Calculated properties

The (110) facet of L10 IrV (thickness t = 9.6 Å) was studied in PBE, where its average DOS within approximately ±0.2 eV of the Fermi level equals 1.138 states/eV per atom.
The (010) facet of Ga2AlPAs2 [Cm] (thickness t = 5.9 Å) was studied in HSE06@PBE, where its EA equals 4.67 eV.
ordered AlTa0.5Nb0.5O4 [P2] was studied in MACE-MPA-0 (machine-learned potential), where its G_VRH equals 85.86 GPa, its modulus of elasticity (Hill average) equals 224.3 GPa and its highest zone-center phonon frequency of the computed cell equals 796.7 1/cm.
Within PBE0@PBE, the (110) surface of LiZnP [F-43m] (14.2 Å film) is found to have an IP of 5.01 eV.
Within r²SCAN, the (100) facet of ThPd2Si2 [I4/mmm] (thickness t = 4.2 Å) is found to have an average DOS within approximately ±0.2 eV of the Fermi level of 0.595 states/eV per atom.
CoCuSi2 [Pmc21] was studied in PET-OMat-S (machine-learned potential) (remark: doubtful: it relaxed to a cell whose proportions differ from the given one's by over 8%), where its lowest ω_opt(Γ) (< 0 if imaginary) equals 132.6 1/cm.
ordered Zn0.25Cd0.75Se [P-43m] was studied in PBE0, where its theoretical band gap equals 2.06 eV.
FeB-type YNi [Pnma] was studied in PBE, where its formation enthalpy equals -0.43 eV per atom.
InAl3N4 [P3m1] was studied in HSE06@PBE, where its theoretical band gap equals 2.57 eV.
A Zr_{Nb} center in NbWMo [P3m1] (1 out of 9) was studied in PBEsol, where its ΔE_sub equals 0.44 eV.
Within PBE, the (100) surface of Ag3Sb [Pmmn] (9.6 Å film) (remark: doubtful: it includes the strain energy of another functional's geometry) is found to have a surface energy of 0.42 J/m^2.
The (110) surface of Mn2IrGe [F-43m] (4.1 Å film) was studied in r²SCAN, where its average DOS within approximately ±0.2 eV of the Fermi level equals 0.655 states/eV per atom, its spin polarisation of the electronic states near the Fermi level equals -39.01 % and its highest spin magnetic moment among all atomic sites equals 4.032 μB.
A Ru_{Cu}^0 center in RuCuAl2 [P4/mmm] (32-atom supercell, elemental reference states) was studied in PBE, where its formation energy equals -1.13 eV.
Within r²SCAN, ordered Na0.25Li0.75H [Pm-3m] is found to have a highest zone-center phonon frequency of the computed cell of 1162 1/cm and a ΔE_mix vs. Fm-3m NaH and Fm-3m LiH of 55.10 meV/atom.
Cd5HgS3Te2Se [Pm] was studied in PBE, where its mass density equals 5.499 g cm⁻³, its average nearest-neighbor distance equals 2.631 angstrom, its length of lattice vector a equals 7.607 angstrom, its unit-cell parameter b equals 4.405 angstrom, its length of lattice vector c equals 10.75 angstrom and its angle between the a and c axes of the conventional cell equals 90.32 degrees.
The (11-20) facet of ordered Ga0.5Al0.5P [P3m1] (thickness t = 3.9 Å) was studied in PBE, where its EA equals 3.77 eV.
The (10-10) facet of wurtzite magnesium telluride (thickness t = 15.8 Å) was studied in LDA (remark: doubtful: it includes the strain energy of another functional's geometry), where its surface energy equals 0.38 J/m^2.
Within PBEsol, a Fe_{Ni} center in NiO (nickel oxide) [Fm-3m] (1 out of 16) (remark: not the ground state) is found to have an average DOS within approximately ±0.4 eV of the Fermi level of 0.925 states/eV per atom, a spin polarisation of the electronic states near the Fermi level of -26.77 %, a total spin magnetic moment of the cell of 22.23 μB and a highest spin magnetic moment among all atomic sites of 3.646 μB.
The (001) surface of Mo2C [Pbcn] (5.2 Å film) was studied in PBEsol, where its average nearest-neighbor distance equals 2.035 angstrom, its film thickness measured between the outermost atomic centers equals 3.324 angstrom and its shortest interatomic distance equals 2.029 angstrom.
Within MACE-MPA-0 (machine-learned potential), FePd (iron palladium) [P63/mmc] is found to have a G_VRH of 61.65 GPa, a modulus of elasticity (Hill average) of 164.4 GPa, a second-order elastic constant C11 of 254.5 GPa, a second-order elastic constant C12 of 136.6 GPa, a second-order elastic constant C13 of 95.40 GPa and a second-order elastic constant C33 of 317.2 GPa.
Within revPBE, the (001) facet of CoSbS (cobalt antimony sulfide) [P213] (thickness t = 11.7 Å) is found to have a theoretical minimum direct band gap of 0.233 eV. Experimentally, bulk CoSbS (Pbca) has a band gap of 0.62 eV (single crystal, 10 K, absorption edge in optical conductivity).
A Nb_{Ti} center in ordered Hf0.5Ti0.5O2 [I-4m2] (-1.6% (001) epitaxial strain, dopant fraction 1/5) was studied in PET-OMat-S (machine-learned potential), where its ΔE_sub equals 1.71 eV.
Within MACE-MPA-0 (machine-learned potential), a free-standing 2D crystal of VCrCl6 is found to have a formation enthalpy of -1.32 eV per atom.
ordered Al0.5In1.5GaTe2S2 [Pm] was studied in PET-OMat-S (machine-learned potential), where its Debye temperature derived from elastic moduli equals 126.1 K.
Within r2SCAN+D3(BJ), a sheet of In2SbI [P63mc] (1 layer) is found to have a cleaving energy of 0.21 J/m^2.
The (0001) facet of Mo2As2O [R-3m] (thickness t = 12.6 Å) was studied in r²SCAN, where its average DOS within approximately ±0.2 eV of the Fermi level equals 0.836 states/eV per atom.
W substituting for Ti in TiSi [Cmmm] (1 in 16) was studied in r²SCAN, where its ΔE_sub equals 1.40 eV.
Within HSE03, a Se_{I} center (site 1 of 5) in Pb3BrI5 [P3m1] (1 out of 20) is found to have a theoretical maximum bandgap in the neighbourhood of the Fermi energy of 2.328 eV, a theoretical HOMO-LUMO gap of 0.039 eV, a total spin magnetic moment of the cell of 1 μB and a highest spin magnetic moment among all atomic sites of 0.278 μB.
Within PBEsol, AuFeTe2 [P-3m1] (remark: doubtful) is found to have a length of lattice vector a of 4.154 angstrom, a length of lattice vector c of 5.475 angstrom, a mass density of 10.31 g cm⁻³, an average nearest-neighbor distance of 2.659 angstrom and a shortest interatomic distance of 2.633 angstrom.
A Ta_{Hf} center in C15 HfZn2 [Fd-3m] (doped with 12.5% tantalum) was studied in rev-vdW-DF2, where its average DOS within approximately ±0.4 eV of the Fermi level equals 0.893 states/eV per atom.
Within PET-OMAD-S (machine-learned potential), Ag [R-3m] is found to have a V/N of 16.6 Å^3/atom. As measured, Ag (Fm-3m) has a volume of 16.87 Å³/atom (diffraction).
Ag3Zn3Sn2 [Pmm2] was studied in PBE, where its average DOS within approximately ±0.4 eV of the Fermi level equals 0.302 states/eV per atom.